Task: estimate the r²SCAN+D3(BJ) result for Mo3ReS8 in #25.
Answer: V/N 18 Å3/atom

Q: What does PET-OMat-S (machine-learned potential) give for Si6Ge5Sn in P3m1 (-1% uniaxial strain along [0001])?
A: The V/N is 23 Å3/atom.

Q: What does GFN1-xTB (tight binding) give for Ga3AlPAs3 in #160 (-1% equibiaxial strain in (0001))?
A: The strain energy Es is 1.879 meV per atom and the mean in-plane stress (negative in compression) is -1.340 GPa.

Q: What does HSEsol give for LiCu3Al4O8 in C2?
A: The calculated Eg is 2.8 eV.

Q: What does GGA-PBE give for HfZrMo4N6 in P3m1 (+0.8% biaxial strain in the (0001) plane)?
A: The relative change in the (0001) interplanar spacing is -0.429 %.

Task: estimate the EAM (force field) result for PtPdNi2 in #12.
Answer: lowest q = 0 optical phonon frequency ν_opt (minus sign if imaginary) 103.5 cm-1

Task: estimate the DFT-LDA result for Al3InP4 in P-43m.
Answer: hole effective mass mh* harmonically averaged over directions 0.357 mₑ

Task: estimate the PET-OMAD-S (machine-learned potential) result for HfVWC2 in R3m (remark: without LO-TO splitting).
Answer: highest-frequency Γ mode without LO–TO splitting 678 cm-1

Task: estimate the PET-OMat-S (machine-learned potential) result for B2 AlCo.
Answer: aggregate compressional wave velocity VP 7.117 km s⁻¹, transverse sound velocity vt of the polycrystalline aggregate 4.067 km s⁻¹ and Debye temperature from elastic constants 594.5 K
Experiment gives it a Debye temperature of 630 K (calorimetric, adiabatic low-temperature calorimetry).

Task: estimate the GGA-PBE result for a 2D sheet of ordered SnS0.5Se0.5.
Answer: lowest q = 0 optical phonon frequency ν_opt (minus sign if imaginary) 50.38 cm-1

Task: estimate the GGA-PBE result for Ru (ruthenium) in #225.
Answer: theoretical density 12.18 g/cc, average nearest-neighbor distance ⟨dNN⟩ 2.691 Å, unit-cell edge length a 3.805 Å and Ru-site bond length averaged over the 12 nearest neighbours 2.691 Å
As measured, Ru (P63/mmc) has a density of 12.45 g/cm³ (wrought metal).

Q: What does RPBE give for Cd6S5Se in #8?
A: The hole effective mass mh* harmonically averaged over directions is 0.348 mₑ.